PET-OMat-S (machine-learned potential) run on M'-type dysprosium tantalate, +2% equibiaxial strain in (010) finished: average volume per atom = 12.8 A^3/atom; vs experiment: unstrained DyTaO4 (P2/c): volume 12.36 Å³/atom (diffraction)
PBE+D3(BJ) run on HfSnSSe3 (P3m1, no. 156) finished: average volume per atom = 24.1 A^3/atom
LDA run on Ge2Ga2Te5 (P-3m1, no. 164) finished: average volume per atom = 25.7 A^3/atom
LDA run on CoAl2 (Cmmm, no. 65), 5 GPa finished: average volume per atom = 11.9 A^3/atom
PBE+D3(BJ) run on InTe (R3m), +1.2% biaxial strain in the (0001) plane finished: average volume per atom = 35.3 A^3/atom; vs experiment: unstrained InTe (Fm-3m): volume 29.22 Å³/atom (diffraction)
PET-OMat-S (machine-learned potential) run on CuAu-type InGaP2 finished: average volume per atom = 23.6 A^3/atom
MACE-MPA-0 (machine-learned potential) run on AgSbSSe (R3m, no. 160) finished: average volume per atom = 29.4 A^3/atom
SevenNet-l3i5 (machine-learned potential) run on SrAl2HfO6 (P4/mmm, no. 123) finished: average volume per atom = 10.2 A^3/atom